## TaNi₂Te₃ (space group No. 11)
r2SCAN+rVV10 results
density: 8.28 g/cm^3
ΔE vs. competing phases: 0 meV/atom
crystal binding energy relative to isolated atoms: 4.66 eV atom⁻¹
DOS(EF): 0.38 per eV per atom

## AlIn₃Mg₆B₈ (space group No. 187)
a learned potential, on a structure that the potential relaxed and DFT didn't results
volume of the MLFF-optimized structure without DFT optimization: 13.16 A^3/atom
MLIP formation energy (MLIP-relaxed structure, no DFT relaxation): -0.113 eV atom⁻¹
ML-potential decomposition energy (negative if stable, structure relaxed by the potential and not by DFT): 42 meV/atom

## Na₃NbO₄ (trisodium niobate) (space group No. 1)
r2SCAN results
formation energy from the elements: -2.4 eV atom⁻¹

## GaSeBr (space group No. 62)
r2SCAN results
electron effective mass m*: 0.31 m₀

## ordered Sc₀.₇₅Ga₀.₂₅N (space group No. 221)
r2SCAN+rVV10 results
mean atomic volume: 11 A^3/atom

## L21 InAu₂Yb
r2SCAN results
r2SCAN plasma frequency: 5.62 eV
line resistivity at 8 nm linewidth and 300 K (square cross-section, r2SCAN): 27.6 μΩ·cm
electrical resistivity due to phonon scattering at 77 K, calculated with Ziman's formula and the r2SCAN functional: 4.11 μΩ·cm
r2SCAN phonon-limited TCR at 300 K: 0.34 % per K
τ_Drude(300 K): 8.9 fs
resistivity ratio of the least conductive to the most conductive direction at the r2SCAN level: 1

## ZnCN₂ (zinc carbodiimide) (space group No. 122)
r2SCAN+rVV10 results
calculated energy gap: 3.8 eV
expt.: band gap 4.32 eV (indirect gap)

## Y₂ON (space group No. 141)
r2SCAN results
logarithmic average phonon frequency ω_log: 34.0 meV
clean-limit London penetration depth (r2SCAN): 40 nm
clean-limit coherence length (r2SCAN): 958 nm
twice the first moment of the Eliashberg function α²F(ω) in r2SCAN: 629 meV²